Calculated properties

When ordered Hf0.25Zr0.75O2 (Pmm2) (-0.8% biaxial strain in the (100) plane) is calculated with PET-MAD-S 1.6+D3(BJ) (machine-learned potential), the volume per atom is 11.0 A^3/atom.
We ran DFT (PBE) on ordered GaP0.8As0.2 (R3m) and found that its volume per atom is 21.8 A^3/atom.
We ran DFT (PBE) on AlRh (P3m1) and found that its volume per atom is 14.7 A^3/atom.
When ordered Ge0.1Si0.9 (I-4m2) is calculated with DFT (PBEsol), the volume per atom is 20.3 A^3/atom.
When SrCa2P2O8 (R-3m) is calculated with PBEsol+D3(BJ), the volume per atom is 11.3 A^3/atom.
When CrK3F6 (Fm-3m) is calculated with PET-OMat-S (machine-learned potential), the volume per atom is 17.6 A^3/atom.
When Hf2CaSrO6 (P4/mmm) (at 3 GPa) is calculated with DFT (PBEsol), the volume per atom is 13.3 A^3/atom.
When WTa3S8 (Cmmm) is calculated with DFT (PBEsol), the volume per atom is 19.3 A^3/atom.
We ran PW91 on NiMnCl4 (Cmmm) and found that its volume per atom is 20.2 A^3/atom.
When β-Ga2O3 (+4.5% uniaxial strain along [100]) is calculated with DFT (PBEsol), the volume per atom is 10.8 A^3/atom. Experiment gives unstrained Ga2O3 (C2/m) a volume of 10.44 Å³/atom (273 K, diffraction).
When Zn7S4Se3 (R3m) is calculated with DFT (PBEsol), the volume per atom is 20.6 A^3/atom.
We ran GFN1-xTB (tight binding) on ordered In0.5Ga0.5N (P3m1) (+0.75% biaxial strain in the (0001) plane) and found that its volume per atom is 15.1 A^3/atom.